Simulation summary

compound, space group, case, theory, remark, calculated band gap [eV], experimental value
InSiTe3, P-31m, -, r2SCAN, -, 0.66, -
PtZn7, Fm-3m, +0.5% biaxial strain in the (110) plane, WC, -, 0.00, -
Ag2ZnGa2S5, Cm, on the lattice of Ag2ZnIn2S5, GW (G₀W₀@r2SCAN), -, 1.40, -
C3H12TlN, R3m, at 3 GPa, evGW@r2SCAN, -, 7.10, -
InTe2, P63/mmc, -, HSE06+D3(BJ), -, 0.00, -
ZrSnSi6C4Ge4, Amm2, -, HSE06, -, 0.00, -
Ti2MoGe6, C222, -0.5% biaxial strain in the (001) plane, LDA, -, 0.00, -
NaGaTe2, P-4m2, -, HSE06, -, 1.14, -
MnB4, Immm, spins up-up-down, HSE12s, -, 0.00, -
NaOsOBr4, C2/m, -, rev-vdW-DF2, -, 0.00, -
PtAg3, Pm-3m, +1.2% shear strain between [001] and [110], optB86b-vdW, -, 0.00, -
magnesium boron nitride (Mg3BN3), P4/mmm, +0.5% uniaxial strain along [001], vdW-DF2, -, 0.41, -
Ti6W5Al, Immm, +3% uniaxial strain along [100], TM, -, 0.00, -
Ga5Al3P6As2, Cm, -, HSE06, -, 2.20, -
RbTiPO5, Pna21, at 2.5 GPa, DD-r2SCANH, -, 6.04, "RbTiPO5 (Pna21) at ambient pressure: optical gap 3.22 eV (along c, polarized transmission)"
CN6O, Pnma, at 1 GPa, HSE06+D3(BJ), -, 4.77, -
Ir2B3, P63/mmc, on the lattice of Co2B3, MS-B86bl, -, 0.00, -
palladium diselenide (PdSe2), P63/mmc, -, HSE12, -, 0.00, "PdSe2 (layered pentagonal, Pbca): band gap 0.5 eV (optical transmission and reflection)"
PbCd4Te5, R3m, -, evGW@r2SCAN, -, 1.63, -
YScIn2N4, R3m, "+3% biaxial strain in the (0001) plane, other dimensions held", PBEsol, -, 0.94, -
Ni5Cu4In2Sb, P3m1, -, PBEsol, -, 0.00, -
MgZrRuRh, P4/nmm, -, HSE06, -, 0.00, -
Cs2CuMnI5Cl, Fmm2, spins 120° spiral, HSEsol, -, 0.97, -
Mn4NO, I41md, -, r2SCAN, not the ground state; doubtful: it relaxed to a cell whose proportions differ from the given one's by over 8%, 0.00, -